Simulation summary

1. BaSr2Sn3O9 (P4/mmm, no. 123): vdW-DF-cx calculated band gap 0.88 eV
2. Sc3Co2Si3 (Cmcm, no. 63), under 10 GPa: PET-OMAD-S (machine-learned potential) volume 14.1 Å³ per atom
3. Sr4V6WO16 (I-43m, no. 217): PBE+U net moment 0.44 μB per atom
4. Pd3NiCu2B (Fd-3m, no. 227): DFT (PBE) energy of formation -0.14 eV per atom
5. Hf3SSe5 (P3m1, no. 156): PBE+D3(BJ) elastic constant C33 46.16 GPa, elastic constant C44 13.74 GPa, Poisson's ratio (Hill average) 0.208
6. CdZnO2 (R3m, no. 160), under biaxial strain of -1% in the (0001) plane: DFT (PBE) (remark: without LO-TO splitting) top optical phonon 522 cm⁻¹
7. CuInW2O8 (C2/c, no. 15): DFT (PBEsol) volume 11.5 Å³ per atom [experimental value: volume 11.68 Å³/atom (diffraction)]
8. Cd5ZnSSe5 (Pm, no. 6): Stillinger-Weber (force field) shear modulus (Hill average) 32.61 GPa, Young's modulus (Hill average) 82.41 GPa, Poisson's ratio (Hill average) 0.264, longitudinal speed of sound in a polycrystal 4.276 km/s, transverse speed of sound in a polycrystal 2.423 km/s, elastic Debye temperature 269.9 K
9. FeIrPtNi (P2/m): DFT-LDA (remark: not the ground state) density of states within about 0.2 eV of the Fermi level 1.228 states/eV per atom, mean Fermi velocity 3.261 10⁵ m/s, spin polarisation near the Fermi level -16.36 %, largest spin moment on one atom 2.478 μB
10. rutile-type zirconium oxide, under biaxial strain of +3.6% in the (001) plane: DFT (PBEsol) energy relative to the unstrained cell 31.84 meV/atom, mean in-plane stress, positive in tension 10.86 GPa
11. Hf2ZrWC4 (C2/m), -1% biaxial strain in the (100) plane: SevenNet-l3i5 (machine-learned potential) volume 12.0 Å³ per atom
12. Ge3Si3N8 (R-3m, no. 166), uniaxial strain ε = -2.4% along [0001]: DFT (PBEsol) volume 8.9 Å³ per atom
13. HfTi3C3N (R3m, no. 160): GFN1-xTB (tight binding) shear modulus (Hill average) 126.4 GPa, Young's modulus (Hill average) 320.7 GPa, elastic constant C11 408.8 GPa, elastic constant C12 148.1 GPa, elastic constant C13 141.9 GPa, elastic constant C33 396.0 GPa
14. InBN2 (R3m, no. 160), under 8 GPa: PET-OMat-S (machine-learned potential) volume 10.3 Å³ per atom
15. Fe5Co3B4 (Cm): DFT-LDA volume 8.3 Å³ per atom
16. Zn2SSe (P3m1, no. 156), under biaxial strain of +1.2% in the (0001) plane: DFT (PBEsol) volume 21.1 Å³ per atom